| crystal | space group | system | functional | remark | result | observed |
|---|---|---|---|---|---|---|
| SnGe2SiSe8 | P-4 | - | MACE-MPA-0 (machine-learned potential) | - | elastic modulus C44 15.24 GPa; νH 0.238; polycrystalline longitudinal elastic wave velocity vl 2.656 km s⁻¹; transverse sound velocity vt of the polycrystalline aggregate 1.556 km s⁻¹; θD from elastic constants 165.9 K | - |
| barium fluoride | P4/nmm | - | HSE | - | cell parameter a 4.048 Å; length of lattice vector c 6.736 Å; density 5.276 g/cm³; mean nearest-neighbour distance 2.608 Å; distance from barium to the closest atom in its first coordination shell 2.596 Å; maximum first-shell Ba–neighbour separation r_max 2.987 Å | BaF2 (Fm-3m): density = 4.83 g/cm³ (293 K) |
| Hg4Zn3Te7 | R3m | R3m ordering, 14% unlike pairs | N12 | doubtful: it includes the strain energy of another functional's geometry | total energy with respect to the R3m configuration with 29% unlike-atom pairs -0.001 meV atom⁻¹ | - |
| Mg2CdI6 | C2/m | P = 2 GPa | HSE06+D3 | - | maximum first-shell Mg–neighbour separation r_max 2.884 Å; relative volume change -10.60 % | - |
| Cs2K2HfS4 | C222 | - | evGW@r²SCAN | - | calculated minimum direct energy gap 5.217 eV | - |
| Lu5CuSe6S2 | R3m | - | r²SCAN | - | calculated minimum direct energy gap 1.397 eV | - |
| monoclinic NaHO | P21/m | - | HSE | - | calculated E_gap 4.6 eV | - |
| TiCo7 | Fm-3m | biaxial ε∥ = -0.75%, (001) plane | vdW-DF2 | - | D(E) averaged from about 0.2 eV below to about 0.2 eV above EF 1.361 states/eV per atom; spin polarization near the Fermi level -31.05 %; max. atomic spin moment ms 1.242 μB | - |
| MnGe2SeTe2 | I4/mmm | - | r²SCAN | not the ground state | density 5.983 g/cm³; mean nearest-neighbour distance 2.779 Å; cell parameter a 4.142 Å; length of lattice vector c 17.29 Å; average nearest-neighbor distance at the 6-coordinate Mn site 2.895 Å | - |
| PrNi5 | P6/mmm | +2.4% biaxial strain in the (0001) plane, other dimensions held | PBEsol+SOC | doubtful | net magnetization 0.0 μB per atom | - |
| Ti2Pd3NiGe3 | Amm2 | biaxial ε∥ = +3%, (001) plane | rev-vdW-DF2 | - | D(E) averaged from about 0.2 eV below to about 0.2 eV above EF 1.011 states/eV per atom | - |
| CdAl2O4 | P21/m | -1% biaxial strain in the (001) plane | HSE | - | calculated E_gap 4.2 eV | - |
| CaCuPH | P63mc | - | GGA-PBEsol | - | volume per atom 15 Å^3/atom | - |
| MgHg5S3Te3 | P3m1 | - | GGA-PBEsol | - | elastic modulus C44 10.49 GPa; νH 0.379; polycrystalline longitudinal elastic wave velocity vl 2.998 km s⁻¹; transverse sound velocity vt of the polycrystalline aggregate 1.323 km s⁻¹; θD from elastic constants 143.8 K | - |
| Sn2PbCdSe4 | Cmmm | - | vdW-DF-cx | - | K0 59 GPa | - |
| Ta2MoSi2C5 | P3m1 | P3m1 ordering, 21% unlike pairs | r²SCAN | - | D(E) averaged from about 0.4 eV below to about 0.4 eV above EF 0.380 states/eV per atom; total energy with respect to the P3m1 configuration with 43% unlike-atom pairs -26.36 meV atom⁻¹ | - |
| zirconium silicon sulfide | P4/nmm | biaxial ε∥ = -3%, (110) plane | vdW-DF | - | calculated E_gap 0.0 eV | unstrained ZrSiS (tetragonal layered, P4/nmm): band gap = 0 eV (metallic, no gap) |
| C14H8ClNO2 | P212121 | at 4.5 GPa | r²SCAN+D4 | - | calculated minimum direct energy gap 1.823 eV | - |
| Cd4Cu2S5O | C2/m | P = 2.5 GPa | HSE | - | calculated E_gap 0.0 eV | - |
| La3AgO6 | P2/m | - | vdW-DF2 | - | enthalpy of formation -3.1 eV per atom | - |
| Ba3Sn2O7 | Cmmm | - | GGA-PBEsol | - | volume per atom 16 Å^3/atom | - |
| MgCd2Se3 | P3m1 | - | PBEsol+D3 | - | calculated minimum direct energy gap 1.158 eV | - |
| Pb2CaB6O12 | R-3 | - | r²SCANh | - | calculated E_gap 5.7 eV | - |
| Sn3In2Se6 | P-31m | - | GGA-PBEsol | - | volume per atom 27 Å^3/atom | - |
| hafnium silicon telluride | P4/nmm | fixed HfSiSe cell | PET-MAD-S 1.6 (machine-learned potential) | - | elastic modulus C44 115.7 GPa; νH 0.265; polycrystalline longitudinal elastic wave velocity vl 4.932 km s⁻¹; transverse sound velocity vt of the polycrystalline aggregate 2.788 km s⁻¹; θD from elastic constants 349.3 K | - |
| epsilon-iron monosilicide | - | biaxial ε∥ = -1.5%, (110) plane | N12 | - | strong-absorption onset (α = 10 μm⁻¹) 0.311 eV; R at 589 nm 47.39 %; refractive index n (λ = 589 nm) 4.030; optical constant k at λ = 589 nm 2.311; refractive index n (λ = 193 nm) 3.063; optical constant k at λ = 193 nm 2.704 | - |
| NaCuSe | Cmme | +2% biaxial strain in the (001) plane, other dimensions held | HSE06+BSE | - | median optical excitation energy 4.475 eV | - |
| C3H5N9 | P-1 | - | HSE06+D3 | - | cell parameter a 4.889 Å; lattice parameter b 5.879 Å; length of lattice vector c 12.11 Å; density 1.660 g/cm³; mean nearest-neighbour distance 1.186 Å; distance from nitrogen to the closest atom in its first coordination shell 1.017 Å | - |
| CdTe | P42/mnm | - | GLLB-SC | - | average electron effective mass 0.10 m0 | CdTe (F-43m): electron mass = 0.11 m_e (298 K) |
| Mg4Hf4Cu3AgZn4 | P-43m | - | r²SCAN | doubtful | D(E) averaged from about 0.4 eV below to about 0.4 eV above EF 0.357 states/eV per atom | - |
| Sc2TeS | R-3m | - | r²SCAN | - | calculated E_gap 0.0 eV | - |
| Nb4Mn3Fe | Pmmm | - | GGA-PBEsol | - | enthalpy of formation -0.1 eV per atom | - |